Computed values

According to DFT-r2SCAN, Cu2AlSe2S [Cc, no. 9] has a volume of 20 Å³ per atom.

According to r2SCAN+rVV10, C17H12F12N12 [I-4] has a volume of 10 Å³ per atom.

According to DFT-r2SCAN, CsNi(CN)2Cl [I4/mmm, no. 139] has a volume of 20 Å³ per atom.

At the r2SCAN+rVV10 level, FrNpBr6 [R-3m, no. 166] shows a volume of 38 Å³ per atom.

At the DFT-r2SCAN level, WMo3 [C2/m] shows a volume of 16 Å³ per atom.

According to DFT-r2SCAN, Ba2NpN3 [Cmme, no. 67] has a volume of 21 Å³ per atom.

According to DFT-r2SCAN, Sc2ZrAg6 [C2/m, no. 12] has a volume of 19 Å³ per atom.

According to r2SCAN+rVV10, Rb4SnBr6 [R-3c, no. 167] has a volume of 37 Å³ per atom.

According to DFT-r2SCAN, Mg4ZnIn3 [P4/mmm, no. 123] has a volume of 21 Å³ per atom.

At the DFT-r2SCAN level, SrPt3In6 [P2_1/m, no. 11] shows a volume of 23 Å³ per atom.

Experimentally, SmPS4 (I41/acd) has a volume of 23.26 Å³/atom (diffraction). According to DFT-r2SCAN, SmPS4 [I4_1/acd, no. 142] has a volume of 24 Å³ per atom.

At the DFT-r2SCAN level, RaGa2GeS6 [P1, no. 1] shows a volume of 24 Å³ per atom.

As measured, FeTa2O6 (P42/mnm) has a volume of 11.58 Å³/atom (diffraction). At the r2SCAN+U level, FeTa2O6 [Pbcn] shows a volume of 12 Å³ per atom.

At the DFT-r2SCAN level, LaPd2AlSn [P4/nmm, no. 129] shows a volume of 21 Å³ per atom.

According to r2SCAN+rVV10, La4AsPTe2 [P2/m, no. 10] has a volume of 31 Å³ per atom.

At the DFT-r2SCAN level, Mn2AuN [P2_1/m, no. 11] shows a volume of 13 Å³ per atom.

According to r2SCAN+rVV10, Ba2MgHfSe5 [Cmc2_1, no. 36] has a volume of 28 Å³ per atom.

According to DFT-r2SCAN, Ti9Cr4Fe [P63/mmc] has a volume of 16 Å³ per atom.

At the DFT-r2SCAN level, TaVB4 [P6/mmm, no. 191] shows a volume of 8 Å³ per atom.

At the r2SCAN+rVV10 level, Cs2Tl2HgSe4 [P-1] shows a volume of 35 Å³ per atom.

According to DFT-r2SCAN, FePt5 [P4/mmm, no. 123] has a volume of 15 Å³ per atom.

According to DFT-r2SCAN, Sc2O2Te [I4/mmm, no. 139] has a volume of 16 Å³ per atom.

According to DFT-r2SCAN, Nb14VW [P4/mmm, no. 123] has a volume of 18 Å³ per atom.

At the r2SCAN+rVV10 level, Ba5Ga4Te4S7 [Imm2] shows a volume of 29 Å³ per atom.

At the r2SCAN+rVV10 level, Tl3Mg2UTe6 [C2/m, no. 12] shows a volume of 32 Å³ per atom.

According to DFT-r2SCAN, LiYb2Cl5 [C2/c, no. 15] has a volume of 22 Å³ per atom.

According to r2SCAN+rVV10, Y2PoS2 [P-3m1, no. 164] has a volume of 27 Å³ per atom.

At the r2SCAN+rVV10 level, ordered PdBr2.5Cl0.5 [Amm2, no. 38] shows a volume of 26 Å³ per atom.

According to r2SCAN+rVV10, KLuTe2 [P6_3/mmc, no. 194] has a volume of 34 Å³ per atom.

At the r2SCAN+U level, CuAsTeO6 [P-31c, no. 163] shows a volume of 11 Å³ per atom.

According to DFT-r2SCAN, GdAgOSe [P4bm] has a volume of 19 Å³ per atom.

Experimentally, FeNi3 (Pm-3m) has a volume of 11.14 Å³/atom (diffraction). According to DFT-r2SCAN, FeNi3 [C2/m, no. 12] has a volume of 11 Å³ per atom.